At the r²SCAN level, tetragonal Bi2 Cl1 O4 Sm1 (#123) shows a modulus of elasticity in shear of 37 GPa and a Young's modulus of elasticity of 96 GPa.
At the HSE06 level, cubic Cr1 Pb15 Te16 (#229) shows an enthalpy of formation of -0.44 eV/atom.
According to r2SCAN, against HSE06's band edges, P at an interstitial site (P_i) in orthorhombic O4 Ti1 Zn2 (#74) has an acceptor ionisation energy (EA − EV) of 2.95 eV.
At the r2SCAN+rVV10 level, orthorhombic Ce1 Ga1 Ni2 (#62) shows an enthalpy of formation of -0.47 eV/atom.
According to rev-vdW-DF2, hexagonal H1 I2 Tm1 (#194) has an enthalpy of formation of -1.20 eV/atom.
At the r2SCAN+rVV10 level, monoclinic Al1 Li6 Sr2 (#12) shows a magnetization M of 0.00 Bohr magnetons per atom.
At the HSE06 level, orthorhombic Os1 Sb2 (#58) shows a calculated band gap Eg of 0.83 eV. Experimentally, it has a band gap of 0.2 eV.
At the HISS level, hexagonal N2 Tl1 Y3 (#194) shows a calculated bandgap energy Eg from HISS of 0.00 eV.
According to HSE06, monoclinic Ba2 O8 Sn3 (#12) has a magnetization M of 0.00 Bohr magnetons per atom.
According to r2SCAN+rVV10, the (010) surface of Cs2ZnTe2 (Ibam) has an electron affinity (semilocal DFT) of 0.93 eV and an ionization energy (IE) calculated with a semilocal XC functional of 3.53 eV.
According to HSE06, tetradymite-type Bi2TeSe2 has a calculated Eg (direct) of 1.05 eV and a calculated band gap with SOC of 0.00 eV. Experiment gives Bi2TeSe2 (alloy, R-3m) a band gap of 0.25 eV (ARPES at 10-80 K).
At the r²SCAN level, Pd12PbBi3 (Pmm2) shows a bulk modulus K of 140 GPa.